Simulation summary

LaRhPF [#129], (100) face, 7.8-Å-thick slab by HSE06 → workfunction 3.39 eV
BaSrPBr [#160], (11-20) face, 9.0-Å-thick slab by HSE06 → E_vac − E_CBM 1.79 eV
Pd5AuAs [#123], In substitutional on Pd (In_Pd) (11-fold site), substitution level 1/20 by r²SCAN+SOC → electronic density of states near the Fermi level (within about 0.4 eV) 0.460 states/eV per atom
AuCu3-type UPb3 [#221] by optPBE-vdW (remark: not the ground state) → electronic density of states near the Fermi level (within about 0.2 eV) 2.131 states/eV per atom, mean Fermi velocity ⟨vF⟩ 1.790 10⁵ m/s, spin polarisation in the vicinity of the Fermi level 64.43 %, highest spin magnetic moment among all atomic sites 2.497 μ_B [observed: ordered moment = 1.7 μB (for U, roughly)]